IrHf2VO8 in Cmm2 | MACE-MPA-0 (machine-learned potential) | V/N 12 A^3/atom
Ga3AlSb4 in Cc | PET-OMAD-S (machine-learned potential) | total energy minus that of the Cm configuration in which 42% of pairs are unlike 0.001 meV/atom
CuIn3 in P63/mmc, hexagonal | PET-OMat-S (machine-learned potential) | formation energy 0.1 eV atom⁻¹
BaTi3O6 in P4/mmm | DFT (LDA) (remark: doubtful: it includes the strain energy of another functional's geometry) | formation energy -3.0 eV atom⁻¹
InAlO3 in R32, rhombohedral, under biaxial strain of -0.75% in the (11-20) plane | PBE+D3(BJ) | calculated E_g (direct) 2.585 eV
IrPt2Ni2Si4 in P3m1 | DFT-PBE | electronic density of states near the Fermi level (within about 0.2 eV) 0.433 states/eV per atom
Al4B4N7As in Pmm2 | r²SCAN+rVV10 | hole effective mass (harmonic mean over directions) 0.379 m_0
ZrBr in R-3m, rhombohedral, under biaxial strain of +1.6% in the (0001) plane | vdW-DF-cx | V/N 25 A^3/atom; vs measured: unstrained ZrBr (R-3m): volume = 24.86 Å³/atom (diffraction)
YOCl in Cmme, on the lattice of NdOCl | PBEsol0 | calculated bandgap 7.3 eV
3R-MoS2 in R3m, +2.4% uniaxial strain along [11-20] | PBE+D3(BJ) | total energy per atom referenced to zero strain 5.997 meV/atom | uniaxial stress σ (positive in tension) 4.692 GPa
3C-SiC, under biaxial strain of +1% in the (001) plane | GFN1-xTB (tight binding) | total energy per atom referenced to zero strain 2.432 meV/atom | mean in-plane stress (negative in compression) 3.416 GPa
SnS, nanosheet | DFT-PBEsol | length of lattice vector a 4.035 Å | b lattice parameter 4.090 Å | average nearest-neighbor distance 2.557 Å | thickness t measured between outermost atomic centres 2.840 Å | d_min(S–first shell) 2.557 Å | longest S bond length in the first coordination shell 3.006 Å
SrAgAs in P63/mmc | DFT (r2SCAN) | V/N 25 A^3/atom; vs measured: volume = 24.55 Å³/atom (diffraction)
pyrochlore In2Mn2O7 | PBE+U | V/N 11 A^3/atom
L12 TiNi3 in Pm-3m, cubic | DFT-PBEsol | G_VRH 110.2 GPa | aggregate Young's modulus Y (VRH) 283.1 GPa | elastic tensor component C11 327.0 GPa | elastic tensor component C12 163.7 GPa | elastic tensor component C44 134.8 GPa | Poisson's ratio from the Hill-averaged bulk and shear moduli 0.284
Co2PtPdSi2 in P-4m2, tetragonal, under uniaxial strain of +4.5% in the [001] direction | DFT (r2SCAN) | electronic density of states near the Fermi level (within about 0.2 eV) 0.509 states/eV per atom